Calculated properties

Within r²SCAN, C7O2Zr8 (No. 164) is found to have a net spin moment of 0.00 μB/atom. Within BEEF-vdW, on RPBE's structures, the (111) surface of Pt3Al (Pm-3m) is found to have a H adsorption energy (BEEF-vdW) of -0.40 eV, a ΔE_OH* (BEEF-vdW) of -0.13 eV and a ΔE_H* − ΔE_OH* (BEEF-vdW) of -0.27 eV. B2S4W (No. 187) was studied in HSE06+D3, where its E_form equals -0.66 eV atom⁻¹. Within r²SCAN, the As2Pd2Rb(001) surface (No. 12) is found to have a surface energy γ of 0.32 J/m^2. Within r²SCAN, Ge3ScY (No. 194) is found to have a cell volume per atom of 21.1 Å³ per atom. Within r²SCAN, Tl2LaHoO6 (Pc) is found to have a cell volume per atom of 14.7 Å³ per atom. ReRh (No. 51) was studied in GGA-PBEsol, where its average vacancy-set energy equals 2.91 eV. InLuO6Sr3 (No. 167) was studied in an estimate of Ce³⁺'s light (PBEsol ΔSCF and a learned potential's force constants, scaled to measurement), where its estimated Ce³⁺ 5d→4f emission energy equals 2.39 eV. Within HSE06, Ti8Ge15WO48 (P1) is found to have a maximum magnetic moment on an individual atom of 0.65 μ_B and a μ_0M_s of 0.02 T. kesterite Cu2ZnSiS4 (I-4) was studied in r²SCAN, where its cell volume per atom equals 17.9 Å³ per atom. In experiments on Cu2ZnSiS4 (Pmn21), the volume is 18.26 Å³/atom (296 K, diffraction). Within r2SCAN+rVV10, PbS4SnTa2 (No. 160) is found to have an E_form of -0.92 eV atom⁻¹. Co2Ni2Zn (No. 139) was studied in r²SCAN, where its bulk modulus B equals 195 GPa. Within HSE06, ordered NaAlSiTeSe2.5S0.5 (No. 1) is found to have a theoretical minimum vertical gap between the valence and conduction bands of 2.65 eV and a theoretical fundamental gap including spin–orbit effects of 2.64 eV. Within HSE06, GdHO (F-43m) is found to have a theoretical minimum vertical gap between the valence and conduction bands of 4.88 eV and a theoretical fundamental gap including spin–orbit effects of 4.68 eV. Within r²SCAN, the IrPt3Si2(11-23) surface (No. 189) is found to have a surface energy γ of 1.62 J/m^2. Within r²SCAN, the F7HfRh(100) surface (No. 14) is found to have an ionization potential of 8.64 eV. ordered Cs0.5Rb0.5Sc2Hf3N6 (No. 10) was studied in r²SCAN, where its cell volume per atom equals 13.1 Å³ per atom. Within r²SCAN, the PtZn3(114) surface (No. 139) is found to have a workfunction of 4.77 eV. Within r2SCAN+rVV10, BaHg3Te5Zn (No. 19) is found to have a signed distance to the hull of all other phases (positive above) of 38 meV per atom. Within r2SCAN+rVV10, Ca2Cl2FI2Li (No. 2) is found to have a net spin moment of 0.00 μB/atom. the N28O4Zr23(11-1) surface (No. 12) was studied in r²SCAN, where its surface energy γ equals 1.72 J/m^2. Within r2SCAN+rVV10, CsN6Y2Zr3 (No. 164) is found to have a net spin moment of 0.00 μB/atom. Within HSE06, Al6Cu7InO14 (No. 148) is found to have a theoretical fundamental gap including spin–orbit effects of 3.20 eV. KP3Rh5 (No. 63) was studied in r²SCAN, where its cell volume per atom equals 16.1 Å³ per atom.